Simulation summary

Experimentally, unstrained KNbO3 (P4mm) has a volume of 12.98 Å³/atom (diffraction). We ran DFT (r2SCAN) on rhombohedral KNbO3 [R3m] (+2.4% biaxial strain in the (11-20) plane) and found that its V/N is 13 Å3/atom.
We ran PET-OMAD-S (machine-learned potential) on Ag1 Pt1 Y2 [Fm-3m, no. 225] and found that its min. optical phonon freq. at Γ (imag. as negative) is 61.58 1/cm.
We ran DFT-LDA on La3YO [Pm-3m] (at 1.5 GPa) and found that its N(E) within ~0.2 eV of EF is 0.751 states/eV per atom.
We ran PET-MAD-S 1.6 (machine-learned potential) on Bi1 Cd1 I6 Rb1 [P312, no. 149] (at 4.5 GPa) and found that its V/N is 38 Å3/atom.
When Ge1 I1 K1 O6 [P312, no. 149] is calculated with LAK, the calculated Eg is 3.6 eV.
When Y2CoPdC [P4/mmm] is calculated with hybrid DFT (HSE06), the N(E) within ~0.2 eV of EF is 0.364 states/eV per atom.
We ran DFT (PBEsol) on In1 Li1 S2 [P3m1, no. 156] and found that its B0 is 52 GPa.
When unstrained CuAlSe2 (chalcopyrite, I-42d) is measured, a = 5.6, c = 10.91 Å and the density is 4.7 g/cm³. When chalcopyrite CuAlSe2 [I-42d, no. 122] (+2% biaxial strain in the (100) plane) is calculated with DFT (r2SCAN), the lattice parameter c is 11.27 Å, the ρ is 4.700 g/cm³, the mean nearest-neighbor separation is 2.421 Å, the minimum first-shell distance around Cu is 2.434 Å, the d_max from Cu to its first coordination shell is 2.435 Å and the relative change in the (100) interplanar spacing is -2.392 %.
When Cs3 Rb1 Te2 [P-4m2, no. 115] (-1.5% biaxial strain in the (001) plane) is calculated with vdW-DF3-opt1, the min. optical phonon freq. at Γ (imag. as negative) is 35.90 1/cm.
We ran DFT (PBEsol) on Ag1 Cu2 Ir2 [C2/m, no. 12] (remark: doubtful: it relaxed to a cell whose proportions differ from the given one's by over 8%) and found that its N(E) within ~0.2 eV of EF is 0.652 states/eV per atom, its shear modulus (VRH average) is 95.37 GPa, its Young's modulus (Voigt–Reuss–Hill average) is 249.7 GPa, its C11 is 421.1 GPa, its C12 is 154.8 GPa and its C13 is 123.0 GPa.
When Al1 B4 N5 [I-4, no. 82] is calculated with DFT (r2SCAN) (remark: without LO-TO splitting), the highest phonon wavenumber at q = 0 (without LO–TO splitting) is 1050 1/cm.
We ran DFT (r2SCAN) on C1 Cd1 Nb2 [P63/mmc, no. 194] and found that its intrinsic resistivity at 300 K is 50 micro-ohm cm.
We ran DFT (r2SCAN) on Br1 Ca1 Cl1 H2 O2 Sr1 [Cm, no. 8] (on the lattice of SrH2PbO2BrCl) and found that its static relative permittivity is 10.
When Be1 Te4 Zn3 [P-4m2, no. 115] (+2.4% biaxial strain in the (100) plane, other dimensions held) is calculated with hybrid DFT (HSE06), the calculated Eg is 2.3 eV.
When B4 Sc1 V1 [P6/mmm, no. 191] is calculated with DFT-LDA (remark: without LO-TO splitting), the highest phonon wavenumber at q = 0 (without LO–TO splitting) is 884 1/cm.
We ran HSEsol on N3 Ti4 [Cmmm, no. 65] and found that its min. optical phonon freq. at Γ (imag. as negative) is 233.7 1/cm.
We ran HISS on S2 Sc3 [R-3m, no. 166] (+2.4% uniaxial strain along [0001], other dimensions held) and found that its N(E) within ~0.2 eV of EF is 0.526 states/eV per atom.
When CdB2SiO6 [R-3] (on the lattice of CdB2GeO6) is calculated with GW (G0W0@r2SCAN), the calculated Eg is 6.1 eV.
When Au1 Cd2 Ni1 [R3m, no. 160] is calculated with PET-OMat-S (machine-learned potential), the heat of formation is 0.1 eV atom⁻¹.
When HfAgZn [P-6m2] is calculated with DFT-LDA, the N(E) within ~0.2 eV of EF is 0.496 states/eV per atom and the Fermi velocity averaged over the Fermi surface is 5.180 10⁵ m/s.
We ran OFR2 on Ba2 Ca1 O9 Sr1 Ta2 [P-3m1, no. 164] and found that its heat of formation is -3.2 eV atom⁻¹.
When Ca2 O1 Te1 [P4/nmm, no. 129] is calculated with hybrid DFT (HSE06), the calculated lowest direct bandgap is 2.797 eV.
When As2 Hg3 I2 [P-1, no. 2] (on the lattice of Hg3Sb2I2) is calculated with r2SCAN+D3(BJ) (remark: without LO-TO splitting), the highest phonon wavenumber at q = 0 (without LO–TO splitting) is 217 1/cm.
When Al2 Ga1 Mo3 Sb3 [Fmm2, no. 42] is calculated with vdW-DF, the heat of formation is 0.1 eV atom⁻¹.